Computed values

InNiPt$_2$ [P4/mmm]
functional: HSE06
density of states within about 0.2 eV of the Fermi level: 0.323 states/eV per atom
spin polarisation near the Fermi level: -39.11 %
largest spin moment on one atom: 1.143 μB

CeCuGe [P63/mmc], -1.6% biaxial strain in the (0001) plane
functional: r2SCAN
density of states within about 0.2 eV of the Fermi level: 0.712 states/eV per atom
spin polarisation near the Fermi level: 77.05 %
largest spin moment on one atom: 0.957 μB
energy relative to the unstrained cell: 5.641 meV/atom
mean in-plane stress, positive in tension: -2.534 GPa
measured: unstrained CeCuGe (P63/mmc): ordered moment 1.11 μB (for Ce, 1.5 K, neutron powder diffraction)

Al$_4$CuAg$_3$ [P4/mmm]
functional: LDA (VWN)
density of states within about 0.2 eV of the Fermi level: 0.373 states/eV per atom

YHfP2 [R-3m]
functional: rMS-RPBEl
density of states within about 0.2 eV of the Fermi level: 0.342 states/eV per atom
mean Fermi velocity: 7.011 10⁵ m/s

SnAg$_7$ [Fm$\bar{3}$m], +1% biaxial strain in the (111) plane
functional: r2SCAN
density of states within about 0.2 eV of the Fermi level: 0.245 states/eV per atom
energy relative to the unstrained cell: 1.865 meV/atom
mean in-plane stress, positive in tension: 1.629 GPa

Zn$_2$AuZr$_3$ [P4/mmm]
functional: LDA
density of states within about 0.2 eV of the Fermi level: 0.700 states/eV per atom

NbTaHf$_2$Ge$_2$ [Immm], +1.5% shear strain between [001] and [010]
functional: BEEF-vdW
density of states within about 0.2 eV of the Fermi level: 0.461 states/eV per atom
energy relative to the unstrained cell: 0.980 meV/atom
shear stress: 1.123 GPa

NiGaO3 [P63/mmc], +1% biaxial strain in the (11-20) plane
functional: PBEsol
density of states within about 0.2 eV of the Fermi level: 0.259 states/eV per atom
spin polarisation near the Fermi level: 99.37 %
largest spin moment on one atom: 0.769 μB
energy relative to the unstrained cell: 1.205 meV/atom
mean in-plane stress, positive in tension: 1.808 GPa

Si$_4$CGe$_3$ [Amm2], at 3 GPa
functional: PBEsol
density of states within about 0.2 eV of the Fermi level: 0.091 states/eV per atom

La2Ag2O5 [C2/m], -4.5% biaxial strain in the (100) plane, other dimensions held
functional: PBEsol
density of states within about 0.2 eV of the Fermi level: 0.261 states/eV per atom
energy relative to the unstrained cell: 70.27 meV/atom
mean in-plane stress, positive in tension: -18.73 GPa

IrMoNbTi [F$\bar{4}$3m]
functional: r2SCAN
density of states within about 0.2 eV of the Fermi level: 0.330 states/eV per atom
mean Fermi velocity: 4.340 10⁵ m/s

HfIn2Zn [I-4m2]
functional: HSE06
density of states within about 0.2 eV of the Fermi level: 0.527 states/eV per atom
mean Fermi velocity: 6.409 10⁵ m/s
shear modulus (Hill average): 48.07 GPa
Young's modulus (Hill average): 121.7 GPa
elastic constant C11: 136.6 GPa
elastic constant C12: 85.12 GPa

PbNiCoCd [F$\bar{4}$3m]
functional: PBEsol
density of states within about 0.2 eV of the Fermi level: 0.801 states/eV per atom
mean Fermi velocity: 3.401 10⁵ m/s
spin polarisation near the Fermi level: -32.94 %
shear modulus (Hill average): 35.05 GPa
Young's modulus (Hill average): 94.80 GPa
elastic constant C11: 130.6 GPa

Li4NiZn3 [P4/mmm], on the lattice of Mg4NiZn3
functional: PBEsol
density of states within about 0.2 eV of the Fermi level: 0.449 states/eV per atom

FeVSb [P6$_3$/mmc], +1.5% uniaxial strain along [1-100]
functional: r2SCAN
remark: doubtful: the cells may be in different spin or electronic states, so their differences needn't come from the stated change
density of states within about 0.2 eV of the Fermi level: 0.748 states/eV per atom
spin polarisation near the Fermi level: 14.51 %
largest spin moment on one atom: 2.248 μB

Ag$_2$Ca [Imma], +1.5% biaxial strain in the (010) plane
functional: r2SCAN+D3(BJ)-ATM
density of states within about 0.2 eV of the Fermi level: 0.350 states/eV per atom
energy relative to the unstrained cell: 3.851 meV/atom
mean in-plane stress, positive in tension: 1.754 GPa